When As1 Cu1 Mn1 (Pmm2) (under biaxial strain of +1% in the (001) plane) is calculated with r²SCAN, the N(E) within ~0.2 eV of EF is 0.428 states/eV per atom, the degree of spin polarisation around EF is -10.19 % and the highest spin moment of any atom is 3.688 μ_B. Experiment gives As1 Cu1 Mn1 (Pnma) an ordered moment of 4.3 μB (for Mn, give or take 0.2, at 6 K, by neutron diffraction, on a single crystal of Cu₀.₉₈Mn₀.₉₆As).
When S2 Te2 Ti1 W1 (P-6m2) is calculated with PBE, the N(E) within ~0.2 eV of EF is 0.567 states/eV per atom, the degree of spin polarisation around EF is 30.19 % and the highest spin moment of any atom is 0.228 μ_B.
We ran WC on Al1 Rh4 Sb1 Zr2 (R-3m) (under biaxial strain of +2% in the (0001) plane) and found that its N(E) within ~0.2 eV of EF is 0.491 states/eV per atom.
We ran PBE on MgSn3O4 (Pm) (on the lattice of MgZn3O4) and found that its N(E) within ~0.2 eV of EF is 0.102 states/eV per atom.
We ran r²SCAN on Co1 Ge1 Ni1 Si1 (P2_1) and found that its N(E) within ~0.2 eV of EF is 0.440 states/eV per atom.
We ran PBEsol on Ti4Si3Ge (Cmmm) (+1.2% shear strain between [010] and [001]) and found that its N(E) within ~0.2 eV of EF is 0.561 states/eV per atom, its strain energy is -0.034 meV/atom and its shear stress is -0.047 GPa.
We ran PBE on Heusler LuAu2In (under biaxial strain of +3% in the (001) plane) and found that its N(E) within ~0.2 eV of EF is 0.403 states/eV per atom, its avg. Fermi velocity vF is 8.583 10⁵ m/s, its strain energy is 6.368 meV/atom and its mean in-plane stress (negative in compression) is 1.921 GPa.
When zinc-blende tantalum carbide is calculated with r²SCAN, the N(E) within ~0.2 eV of EF is 0.320 states/eV per atom, the avg. Fermi velocity vF is 7.589 10⁵ m/s, the modulus of rigidity (Hill average) is 91.81 GPa, the aggregate Young's modulus Y (VRH) is 244.0 GPa, the c11 is 349.7 GPa and the c12 is 181.1 GPa. Measurements on TaC (B1, Fm-3m) find a shear modulus of 220 GPa (300 K). Measurements on TaC (Fm-3m) find a Young's modulus of 560 GPa.
When cubic Laves phase MgCu2 is calculated with PBE, the N(E) within ~0.2 eV of EF is 0.410 states/eV per atom.
When Hf2Zr2TiN5 (R-3m) is calculated with SCAN (remark: doubtful: the k-mesh, or the interpolation on it, may be too coarse), the N(E) within ~0.2 eV of EF is 0.351 states/eV per atom.
When A15 V3Pb (Pm-3n) is calculated with PBE, the N(E) within ~0.2 eV of EF is 1.352 states/eV per atom.
We ran r²SCAN on PtBi (P63/mmc) (on the lattice of PtSn) and found that its N(E) within ~0.2 eV of EF is 0.404 states/eV per atom and its avg. Fermi velocity vF is 9.175 10⁵ m/s.